First-principles data

- Hf1 Ni1 O6 Sr2 in P4/mmm: LDA (remark: doubtful: the average over energy may be far from the value at the Fermi level itself, and can even change the other way) density of states within about 0.2 eV of the Fermi energy 1.031 states/eV per atom
- Mn1 Se2 Te2 Zn3 in Cmm2: PBEsol (remark: not the ground state; doubtful) electron effective mass 0.88 m₀
- ScAg2O4 in I41/a, -2% biaxial strain in the (001) plane: PET-OMat-S (machine-learned potential) volume per atom 11.6 Å³/atom
- Fe2 Mn1 Ni2 Pd1 in Pmmm: PBEsol magnetic moment 0.00 μB per atom
- Ge1 Si1 in P-6m2, +1.5% (10-10) biaxial strain, out-of-plane dimension fixed: PET-MAD-S 1.6 (machine-learned potential) min. optical phonon freq. at Γ (imag. as negative) 66.25 cm-1
- Ag1 Ca1 Co1 Si2 in I-4m2: SevenNet-0 (machine-learned potential) Voigt–Reuss–Hill shear modulus 25.73 GPa, isotropic Young's modulus in the Voigt–Reuss–Hill (VRH) scheme 70.33 GPa, second-order elastic constant C11 108.1 GPa, second-order elastic constant C12 68.14 GPa, second-order elastic constant C13 75.20 GPa, second-order elastic constant C33 155.5 GPa
- Cu1 In2 Ni2 in P3m1: PBEsol incompressibility 123 GPa
- W5AlN6 in P3m1: PBEsol (remark: without LO-TO splitting) highest Γ-point phonon frequency 799 cm-1
- Er1 H1 O1 in F-43m: MACE-MPA-0 (machine-learned potential) min. optical phonon freq. at Γ (imag. as negative) 234.9 cm-1
- 2H-tantalum ditelluride in P6_3/mmc: r2SCAN+rVV10 volume per atom 27.7 Å³/atom; vs expt.: TaTe2 (C2/m): volume = 26.32 Å³/atom (diffraction)
- Ta4CrMo in Amm2: TM volume per atom 16.4 Å³/atom
- Ge1 Hf2 in I4/mcm, +1.5% [001] uniaxial strain: r2SCAN+SOC calculated band gap Eg 0.00 eV; vs expt.: unstrained Ge1 Hf2 (I4/mcm): band gap = 0 eV (metallic, no gap)
- Al4 C1 N3 Ti8 in P-3m1, -1% [1-100] uniaxial strain: r²SCAN volume per atom 13.2 Å³/atom
- Zr2InN MAX phase, -0.5% [0001] uniaxial strain: PBEsol density of states within about 0.2 eV of the Fermi energy 0.411 states/eV per atom, elastic strain energy 0.198 meV atom⁻¹, tension-positive uniaxial stress -0.852 GPa
- Bi1 Cs2 I6 In1 in R3, +0.75% shear deformation between [1-100] and [0001]: B3LYP calculated band gap Eg 1.26 eV
- Cl6 K2 Na1 Y1 in R-3, biaxial ε∥ = +1.5%, (0001) plane: HSE06 threshold energy for strong absorption (10 per micrometer) 6.906 eV, reflectivity R(λ = 589 nm) 5.541 %, refractive index at 589 nm 1.616, optical extinction coefficient at a wavelength of 589 nm 0.000, refractive index at 193 nm 2.004, optical extinction coefficient at a wavelength of 193 nm 0.000